PET-OMAD-S (machine-learned potential) run on NbPS (Immm), (001) surface, 11.9 Å film finished: surface energy σ = 1.42 J/m2
HSE06@PBE run on monoclinic ordered Ge₀.₅Si₀.₅O₂(010) surface (P2₁/c, no. 14), 8.7 Å film finished: theoretical band gap = 4.60 eV
PBEsol+D3 run on BiTeCl (P63mc), neutral Bi interstitial, under -1% of biaxial strain in the (0001) plane (on the ordered crystal's own axes), 24-atom cell, from the pure elements (remark: doubtful: it includes the strain energy of another functional's geometry) finished: formation energy = 1.54 eV
RPBE run on Ti4MoAl3 (Cm), under -3% of biaxial strain in the (100) plane (on the ordered crystal's own axes) finished: DOS within ~0.4 eV of EF = 0.926 states/eV per atom
CHGNet 0.3.0 (machine-learned potential) run on NaZnSb (P4/nmm) finished: cell volume per atom = 25.5 A^3/atom [measured: volume = 24.61 Å³/atom (diffraction)]
PBEsol run on TaGeSi (C2), (001) surface, 20.0 Å film finished: WF = 4.46 eV
PET-OMat-S (machine-learned potential) run on Zn6S5Se (P3m1), neutral Zn vacancy (site 2 of 6), 36-atom cell, from the pure elements finished: formation energy = 2.91 eV
PBE+D3 run on tetragonal NaZnP(100) surface (P4/nmm, no. 129), 12.0 Å film finished: electron affinity (EA) = 2.62 eV
PBE+D3(BJ) run on NbSnS4 (P2/m), sheet, 2 layers finished: WF = 5.69 eV
PBE run on orthorhombic Ga₂AlNAs₂(010) surface (Imm2, no. 44), 5.7 Å film finished: surface energy σ = 0.61 J/m2
PBE+D3 run on tetragonal Sr₂Bi(100) surface (I4/mmm, no. 139), 5.0 Å film finished: theoretical band gap = 0.27 eV
PBE run on rhombohedral PbSnSTe (R3m, no. 160) (remark: doubtful: the gap is so narrow that the bands may be inverted) finished: reciprocal of the direction-averaged inverse hole effective mass = 0.105 m₀
PET-OMat-S (machine-learned potential) run on tetragonal MnNiZn₂(110) surface (P4/mmm, no. 123), 3.7 Å film finished: surface energy σ = 1.48 J/m2
PBE0@PBE run on In3GaSe3S (Pm), sheet, 1 layer finished: theoretical band gap = 3.11 eV
PBEsol run on monoclinic ordered Sr₀.₅Ca₀.₅Si₂ (P2/c, no. 13) finished: cell volume per atom = 21.2 A^3/atom
PET-OMAD-S (machine-learned potential) run on Ca2ZnWO6 (P21/c) finished: Voigt–Reuss–Hill shear modulus = 61.33 GPa, Young's modulus (Voigt–Reuss–Hill average) = 161.7 GPa, frequency of the highest optical mode at Γ in the computed cell = 803.8 cm-1